When hexagonal Bi3(TeO6)(BO3) in P63, No. 173 is calculated with r²SCAN, the atomic volume is 14.1 Å^3/atom. In experiments on it, the volume is 13.97 Å³/atom (293 K, diffraction).
When tetragonal TiGe2O6 in P42/mnm, No. 136 is calculated with r²SCAN, the atomic volume is 9.7 Å^3/atom.
When Y4Si3 in I-43d is calculated with r²SCAN, the atomic volume is 24.3 Å^3/atom.
When tetragonal CaTa2Ru3 in P4/mmm, No. 123 is calculated with r²SCAN, the atomic volume is 17.2 Å^3/atom.
We ran r2SCANh on Y27GeN26 in Fm-3m and found that its atomic volume is 15.0 Å^3/atom.
When monoclinic ordered Ba0.125Sr0.875Ta2O6 in Cm, No. 8 is calculated with r2SCANh, the atomic volume is 13.2 Å^3/atom.
When tetragonal ThZn12 in I4/mmm, No. 139 is calculated with r²SCAN, the atomic volume is 15.6 Å^3/atom.
When monoclinic Ca2TaMoO6 in P21/c, No. 14 is calculated with r2SCAN+U, the atomic volume is 12.3 Å^3/atom.
We ran r²SCAN on SrSi in Pnma and found that its atomic volume is 27.6 Å^3/atom. Experimentally, SrSi (Cmcm) has a volume of 27.64 Å³/atom (diffraction).
We ran r2SCAN+U on Bi2CoTcO6 in C2/c and found that its atomic volume is 12.8 Å^3/atom.
We ran r²SCAN on ZrTiAl in P63/mmc and found that its atomic volume is 18.5 Å^3/atom.
When monoclinic ZnC2O4 (zinc(II) oxalate) in P21/c, No. 14 is calculated with r2SCAN+rVV10, the atomic volume is 10.0 Å^3/atom.